According to HSE06 hybrid DFT, NaBO2 (sodium metaborate) (Cmc21, No. 36) (-1.5% [010] uniaxial strain) has a computed smallest direct gap of 5.854 eV, an energy relative to the unstrained cell of 0.555 meV/atom and a uniaxial stress, positive in tension of -0.865 GPa.
According to r2SCAN+rVV10, MgO (magnesium oxide) (R3m, No. 160) has a computed smallest direct gap of 4.268 eV. In the lab, MgO (rocksalt, Fm-3m) shows a band gap of 7.77 eV (300 K).
At the r2SCAN0 level, AlSbO4 (aluminum antimonate) (Cmmm, No. 65) (at the lattice parameters of AlAsO4) shows a computed smallest direct gap of 6.758 eV.
At the DD-RSH-CAM level, RbMgH2F (P4/mmm) (+2.25% uniaxial strain along [110], other dimensions held) shows a computed smallest direct gap of 6.696 eV.
At the WC level, CsRbAuBr (F-43m, No. 216) shows a computed smallest direct gap of 3.231 eV.
According to DSH, Li10N3Br (P-6m2, No. 187) ((0001) in-plane biaxial strain of +2%, no out-of-plane cell relaxation) has a computed smallest direct gap of 3.487 eV.
According to HSE06 hybrid DFT, Ba5Se4Te (Immm) (on the lattice of Pb5Se4Te) has a computed smallest direct gap of 1.826 eV.
At the HSE06+D3(BJ) level, V2S5 (P21/m) (+1% biaxial strain in the (001) plane, other dimensions held) shows a computed smallest direct gap of 0.565 eV, an energy relative to the unstrained cell of 1.832 meV/atom and a mean in-plane stress, positive in tension of 1.426 GPa.
At the r2SCAN meta-GGA level, Mg3ZnO4 (Pm, No. 6) shows a computed smallest direct gap of 3.183 eV.
At the GGA-PBEsol level, SrAgSCl (P4/nmm, No. 129) (+2.4% [001] uniaxial strain, lateral dimensions fixed) shows a computed smallest direct gap of 1.144 eV.
According to HSE06 hybrid DFT, body-centered tetragonal zinc oxide (+1.6% [001] uniaxial strain) has a computed smallest direct gap of 2.383 eV. Experiment gives unstrained ZnO (P63mc) a band gap of 3.37 eV (powder, 10 K, photoluminescence).
At the revM11 level, CaBi2ZrO6 (R3) (at 6 GPa) shows a computed smallest direct gap of 9.390 eV.
At the HISS level, MgSe (magnesium selenide) (R3m, No. 160) shows a computed smallest direct gap of 4.098 eV. Measurements on MgSe (zincblende, F-43m) find a band gap of 4.0 eV.
According to HSE06 hybrid DFT, Ga3AsSb2 (Pmm2, No. 25) has a computed smallest direct gap of 0.633 eV.
At the r2SCAN+D3(BJ)-ATM level, CAsO3 (R-3m, No. 166) shows a computed smallest direct gap of 1.595 eV.
According to HSE06 hybrid DFT, BaNb2O6 (barium metaniobate) (P4/mmm, No. 123) has a computed smallest direct gap of 3.263 eV. In experiments on BaNb2O6 (C2221), the band gap is 3.77 eV (powder, diffuse reflectance).
According to r2SCAN0, GaS (gallium(II) sulfide) (Pnnm, No. 58) has a computed smallest direct gap of 3.695 eV. In experiments on GaS (P63/mmc), the smallest direct gap is 2.8 eV (298 K, approximate one-photon absorption edge).
At the r2SCAN meta-GGA level, YSeCl (F-43m, No. 216) shows a computed smallest direct gap of 2.868 eV.
According to DD-r2SCANH, Zn4TeS3 (Pm, No. 6) (remark: doubtful: the cells may differ in a second way, such as a distortion that only some of them made, so their differences needn't come from the stated change) has a computed smallest direct gap of 2.504 eV.
At the HSE06 hybrid DFT level, GeBi2Se4 (R3m, No. 160) shows a computed smallest direct gap of 0.495 eV and a hole mass (harmonic mean over directions) of 0.365 m_e.
At the HSE06 hybrid DFT level, K2Be2PAs (P-6m2) shows a computed smallest direct gap of 1.729 eV.
At the DSH level, Mg3V2O8 (magnesium orthovanadate) (Cmce, No. 64) ((100) in-plane biaxial strain of +1.5%, no out-of-plane cell relaxation) shows a computed smallest direct gap of 6.775 eV. Measurements on unstrained Mg3V2O8 (Cmce) find an optical gap of 3.85 eV (fundamental absorption boundary, optical absorption).
According to r2SCAN meta-GGA, Hf2N2Te (Immm, No. 71) (remark: doubtful: two programs disagree under PBEsol) has a computed smallest direct gap of 1.192 eV.
At the LDA+SOC level, Al5P2AsSb2 (R3m, No. 160) (remark: doubtful: the gap is so narrow that the bands may be crossed or inverted) shows a computed smallest direct gap of 0.193 eV.